Within SCAN, tetragonal ordered SrMgSi$_{0.5}$Ge$_{0.5}$ (P4mm) is found to have a formation energy of -0.54 eV/atom.
orthorhombic MgGeAs$_{2}$ (magnesium germanium diarsenide) (Pna2$_{1}$) was studied in r2SCAN, where its volume equals 24.7 Å³/atom.
monoclinic Rb$_{2}$HfBr$_{4}$I$_{2}$ (C2/m) (-2.4% uniaxial strain along [010]) was studied in HSE06, where its theoretical band gap equals 3.87 eV.
Within SOGGA, orthorhombic NbVRh$_{2}$Pt$_{2}$Zn$_{2}$ (C222) is found to have a volume of 14.0 Å³/atom.
Within HSE12s, rhombohedral elemental bismuth (+3% uniaxial strain along [1-100], other dimensions held) is found to have a theoretical band gap of 0.00 eV. In experiments on unstrained Bi (R-3m), the smallest direct gap is 0.01 eV (semimetal, gap at L point, approximate).
tetragonal AgCuIn (I4mm) was studied in optB88-vdW, where its volume equals 17.5 Å³/atom.
Cd4Zn3Se7 (R3m) was studied in r2SCAN, where its formation energy equals -0.77 eV/atom.
Within optB86b-vdW, tetragonal Ti$_{8}$Ni$_{2}$AgPd (I4/mmm) (remark: doubtful: it includes the strain energy of another functional's geometry) is found to have an energy of mixing from Ti4NiPd and Ti4NiAg in the P4/mmm structure of 8.250 meV/atom.
orthorhombic Sc$_{2}$InN$_{3}$ (Immm) (+1.6% biaxial strain in the (010) plane) was studied in r2SCAN, where its lattice constant a equals 3.290 Å, its lattice constant b equals 4.515 Å, its lattice constant c equals 9.797 Å, its density equals 5.632 g/cm³, its mean distance to the nearest neighbour equals 2.254 Å and its shortest distance from N to its first shell of neighbours equals 2.253 Å.
Within r2SCAN, rhombohedral lanthanum iron oxide (at 5 GPa) is found to have a magnetic moment of 0.92 μB/atom. When LaFeO3 (orthorhombic perovskite, Pnma) at ambient pressure is measured, the saturation moment per atom is 0.0088 μB (single crystal, in a saturating field, weak ferromagnetic moment of canted antiferromagnet).
Within optB86b-vdW, monoclinic Pb$_{3}$Ge$_{3}$S$_{2}$Se$_{2}$Te$_{2}$ (Cm) is found to have a volume of 27.3 Å³/atom.
MoAs2 (C2/m) (-0.8% biaxial strain in the (001) plane) was studied in r2SCAN+SOC, where its density of states within about 0.2 eV of the Fermi level equals 0.301 states/eV per atom.
Within r2SCAN, rhombohedral ordered Cd$_{0.5}$Zn$_{0.5}$S$_{0.625}$Se$_{0.375}$ (R3m) is found to have a lowest optical phonon at the zone centre (negative if imaginary) of 20.22 cm⁻¹.
Within r2SCAN, Sc2RuIr (Fm-3m) is found to have a density of 9.664 g/cm³, a mean distance to the nearest neighbour of 2.776 Å, a lattice constant a of 6.410 Å and a mean distance from the Ir site to its 8 nearest neighbours of 2.776 Å.
Within PBEsol, RbBaSrTlI6 (R3) is found to have a theoretical band gap of 3.83 eV.
Within r2SCAN, TlSe-type KInS$_{2}$ is found to have a hole mass (harmonic mean over directions) of 1.031 m_e.
tetragonal NbRu$_{5}$Si$_{4}$ (P4/mmm) was studied in rMS-RPBEl, where its formation energy equals -0.63 eV/atom.
Within r2SCAN+D3(BJ), 3R-tungsten(IV) sulfide (-2.4% uniaxial strain along [1-100], other dimensions held) (remark: without LO-TO splitting) is found to have a highest zone-center phonon of 445 cm-1. In experiments on WS2 (P63/mmc), the highest zone-centre phonon is 438 cm⁻¹ (at 300 K, by infrared reflectance, on a pressed pellet).
orthorhombic ordered Ba$_{0.5}$Sr$_{0.5}$InN (Imma) was studied in PBEsol, where its lowest optical phonon at the zone centre (negative if imaginary) equals 53.38 cm⁻¹.
tetragonal CuRh$_{2}$Zn (I$\bar{4}$m2) was studied in r2SCAN, where its volume equals 13.2 Å³/atom.
tetragonal AuCd$_{2}$GaO$_{4}$ (I$\bar{4}$2m) was studied in PBEsol (remark: without LO-TO splitting), where its highest zone-center phonon equals 621 cm-1.
Within PBEsol, trigonal TiMoSi$_{2}$C$_{4}$ (P3m1) (at 12 GPa) is found to have a volume of 11.0 Å³/atom.
tetragonal TaNi$_{6}$Al (P4/mmm) was studied in r2SCAN+rVV10, where its theoretical band gap equals 0.00 eV.
Within LDA, BaFeRhP2 (I-4m2) is found to have a theoretical band gap of 0.00 eV.